Simulation summary

Compound & Space group & System & observed & Theory & Remark & Calculated E$_g$ (direct) [eV] \\
\hline
monoclinic WO3 & P21/c & +1.5% biaxial strain in the (010) plane & unstrained WO3 (P21/c): smallest direct gap = 3.5 eV (direct optical gap, photoelectrochemical) & DD-RSH-CAM+SOC & - & 3.213 \\
CIN & Pmmn & - & - & PBEsol+D3(BJ) & - & 3.780 \\
USrO4 & R-3m & - & - & DFT (LDA) & - & 2.279 \\
C2N2 & Pbca & -2% biaxial strain in the (001) plane & - & GW (G0W0 from r2SCAN) & - & 8.961 \\
TiSiC$_2$ & P6$_3$mc & +0.75% uniaxial strain along [11-20] & - & DFT (r2SCAN) & - & 1.482 \\
scheelite-type CaMoO$_4$ & I4$_1$/a & - & band gap = 3.79 eV (tetragonal scheelite, powder, UV-vis diffuse reflectance) & GW (G0W0 from PBE) & - & 5.598 \\
HBr phase III & Cmc2$_1$ & +2.4% biaxial strain in the (001) plane, other dimensions held & - & GW (G0W0 from PBE) & - & 7.280 \\
cubic K$_3$AlF$_6$ & - & started as Immm & - & GW (G0W0 from PBE) & doubtful: differences from other cells or methods may come from unequal k-meshes, smearings or other settings & 10.33 \\